Computed values

According to HSE06, K2BiO3F (I4mm) has a density of 5.034 g/cm³, a mean distance to the nearest neighbour of 2.243 Å, a lattice constant a of 4.119 Å, a lattice constant c of 13.77 Å and a mean distance from the Bi site to its 6 nearest neighbours of 2.083 Å.
According to HSE06, MnAu2Ga (Fm-3m) (on the lattice of MnCu2Ga) has a magnetic moment of 1.0 μB/atom.
According to AM05, Zn₂Pd₂Ca (I4/mmm) has a formation energy of -0.5 eV/atom.
According to LDA, In₇N₂P₄As (R3m) (remark: doubtful: it includes the strain energy of another functional's geometry) has a formation energy of -0.1 eV/atom.
According to GFN1-xTB (tight binding), GeSi7 (P3m1) has a volume of 22 Å³/atom.
According to LDA, GaZn₂PN₄ (I4̄) (under biaxial strain of +2% in the (001) plane) has an energy relative to the unstrained cell of 6.672 meV/atom and a mean in-plane stress, positive in tension of 5.018 GPa.
According to HISS, AgRu₄Nb₃ (I4/mmm) (with the lattice vectors of Nb₃Ru₄Cu) has a calculated band gap of 0.0 eV.
At the r2SCAN+D3(BJ)-ATM level, CdRb₂F₄ (I4/mmm) shows a lowest optical phonon at the zone centre (negative if imaginary) of 59.96 cm⁻¹, a mean electronic relative permittivity of 2.164, a long-wavelength refractive index (mean over directions) of 1.471 and a birefringence (extraordinary less ordinary index) of -0.002.
According to TM, Al₃BN₂P₂ (P3m1) has a formation energy of -0.6 eV/atom.
At the r2SCAN level, V₂Cu₂MgBaO₈ (P3̄) shows a formation energy of -2.4 eV/atom.
At the PBEsol level, NbAs2 (P6422) shows a lowest optical phonon at the zone centre (negative if imaginary) of 100.2 cm⁻¹.
At the LDA level, Al₃N₂P (P3m1) shows a volume of 13 Å³/atom.
According to PBEsol, zinc-blende ZnSe (F-43m) has a volume of 22 Å³/atom. Measurements on it find a volume of 22.76 Å³/atom (diffraction).
According to optB86b-vdW, HgMgAg₂F₆ (R3) (with the lattice vectors of Na₂MgHgF₆) has a calculated smallest direct gap of 1.173 eV.
At the r2SCAN level, ScInRb₂S₄ (P2/m) shows a formation energy of -1.6 eV/atom.
According to B1WC, β-TaNO has a calculated smallest direct gap of 3.321 eV. In the lab, it shows a smallest direct gap of 2.67 eV (powder, optical).
At the LDA level, Pb₄SSe₂Te (P4/mmm) (under biaxial strain of +1% in the (001) plane) shows a calculated band gap of 0.0 eV.
According to PET-OMat-S (machine-learned potential), Pb₃Sn (R3m) has a highest zone-centre vibration of the computed cell of 130.5 cm⁻¹.
At the r2SCAN+rVV10 level, SiGeS₂Se₂ (P3̄m1) shows a formation energy of -0.4 eV/atom.
At the HSE06 level, Ir₂CaAs₂ (I4/mmm) shows a density of states within about 0.2 eV of the Fermi level of 0.313 states/eV per atom.
At the HSE06 level, Nb₂W₃Ta (Cmm2) shows a calculated band gap of 0.0 eV.
According to MACE-MPA-0 (machine-learned potential), Co₂MnVTa₂ (C2/m) (remark: without LO-TO splitting) has a highest zone-center phonon of 257 cm-1.
At the r2SCAN level, GaScSr (P4/nmm) shows a volume of 29 Å³/atom.
According to HSE06+D3(BJ), ZnAsSe₂S (P1̄) has a volume of 22 Å³/atom.